{"formula": "monoclinic InGa5P3As3", "sg": "Pm", "case": "-3% uniaxial strain along [100]", "xc": "MACE-MPA-0 (machine-learned potential)", "mean atomic volume [A^3/atom]": 22.8}
{"formula": "chalcopyrite zinc germanium diarsenide", "xc": "PBE", "mean atomic volume [A^3/atom]": 23.5, "measured": "volume = 22.40 Å³/atom (diffraction)"}
{"formula": "rhombohedral ordered Al0.2Sc0.8N", "sg": "R-3m", "case": "+2% biaxial strain in the (0001) plane", "xc": "HSE06", "calculated lowest direct bandgap [eV]": 2.521}
{"formula": "Au2SO4", "case": "sheet", "xc": "r2SCAN+SOC", "average in-plane Young's modulus of the sheet [N/m]": 30.28}
{"formula": "monoclinic tungsten molybdenum nitride (WMo2N3)", "sg": "C2/m", "case": "+1.8% shear strain between [100] and [010]", "xc": "r2SCAN", "D(E) averaged from about 0.4 eV below to about 0.4 eV above E_F [states/eV per atom]": 0.446, "strain energy E_s [meV/atom]": 2.633, "τ [GPa]": 4.685}
{"formula": "monoclinic barium calcium titanium oxide (BaCaTi2O6)", "sg": "Pm", "xc": "SevenNet-l3i5 (machine-learned potential)", "remark": "doubtful; without LO-TO splitting", "ω_max(Γ) [cm-1]": 765}
{"formula": "monoclinic Ag3CuAu2Sn2 intermetallic", "sg": "Pm", "xc": "vdW-DF-cx", "remark": "doubtful: it includes the strain energy of another functional's geometry", "formation energy from the elements [eV/atom]": -0.04}
{"formula": "rhombohedral ScCl (scandium(I) chloride)", "sg": "R-3m", "xc": "LDA", "D(E) averaged from about 0.2 eV below to about 0.2 eV above E_F [states/eV per atom]": 1.817, "Fermi velocity averaged over the Fermi surface [10⁵ m/s]": 0.918}
{"formula": "orthorhombic BaIn2Al2 intermetallic", "sg": "Imm2", "xc": "PBEsol", "distance from aluminum to the furthest atom in its first coordination sphere [angstrom]": 2.872}
{"formula": "tetragonal Al4Sb3Bi", "sg": "P-4m2", "xc": "PBE", "directionally averaged hole effective mass (harmonic mean) [mₑ]": 0.115, "isotropic shear modulus μ (Hill approximation) [GPa]": 27.27, "aggregate Young's modulus Y (VRH) [GPa]": 68.51, "single-crystal elastic constant C11 [GPa]": 88.35, "single-crystal elastic constant C12 [GPa]": 18.51}
{"formula": "FeB-type titanium monosilicide", "case": "+3% uniaxial strain along [010], other dimensions held", "xc": "r2SCAN", "remark": "doubtful", "D(E) averaged from about 0.2 eV below to about 0.2 eV above E_F [states/eV per atom]": 0.281}
{"formula": "monoclinic indium gallium aluminum nitride (InGaAl6N8)", "sg": "Pm", "case": "-2.4% uniaxial strain along [010]", "xc": "PBEsol", "mean atomic volume [A^3/atom]": 11.0}
{"formula": "trigonal ordered ZnS0.5Te0.5", "sg": "P3m1", "xc": "GW (G₀W₀@PBE)", "calculated lowest direct bandgap [eV]": 1.144}
{"formula": "NbWS2Se2", "sg": "P-6m2", "case": "+3% uniaxial strain along [11-20], other dimensions held", "xc": "GFN1-xTB (tight binding)", "D(E) averaged from about 0.2 eV below to about 0.2 eV above E_F [states/eV per atom]": 0.787, "strain energy E_s [meV/atom]": 4.478, "uniaxial tensile stress (negative in compression) [GPa]": 3.088}
{"formula": "tetragonal ordered Cd0.5Zn0.5O", "sg": "P-4m2", "case": "+1.5% uniaxial strain along [100], other dimensions held", "xc": "PBEsol", "calculated band gap E_g [eV]": 0.00}
{"formula": "cubic aluminum telluride (Al3Te4)", "sg": "Fd-3m", "xc": "PBE", "mean atomic volume [A^3/atom]": 28.6}
{"formula": "MgSn3O4", "sg": "P4mm", "xc": "LAK", "directionally averaged hole effective mass (harmonic mean) [mₑ]": 0.863}
{"formula": "MoSeTe", "case": "2D sheet", "xc": "r2SCAN+rVV10", "CBM depth below vacuum [eV]": 3.70}
{"formula": "4H-carborundum", "case": "+1% biaxial strain in the (10-10) plane", "xc": "SCAN", "mean atomic volume [A^3/atom]": 10.5, "measured": "unstrained SiC (R3m): volume = 10.33 Å³/atom (diffraction)"}
{"formula": "Sc3GaN4", "sg": "Fmmm", "xc": "HSE06", "calculated band gap E_g [eV]": 1.60}
{"formula": "CuAl2-type AgIn2", "xc": "r2SCAN", "mean atomic volume [A^3/atom]": 22.5, "measured": "volume = 22.17 Å³/atom (diffraction)"}
{"formula": "rock-salt ZnO", "sg": "Fm-3m", "xc": "PBE", "ε_s": 30.3, "measured": "ZnO (P63mc): static permittivity = 8.2 (infrared value, clamped)"}
{"formula": "rhombohedral Mg2GeSiO6", "sg": "R3", "case": "+0.5% biaxial strain in the (0001) plane", "xc": "PBEsol", "ε_zz (z normal to the (0001) plane) [%]": -0.272}
{"formula": "monoclinic lanthanum scandium tantalum oxide (LaScTa2O8)", "sg": "Cm", "case": "+1% uniaxial strain along [100]", "xc": "PBEsol", "strain energy E_s [meV/atom]": 0.314, "uniaxial tensile stress (negative in compression) [GPa]": 1.053}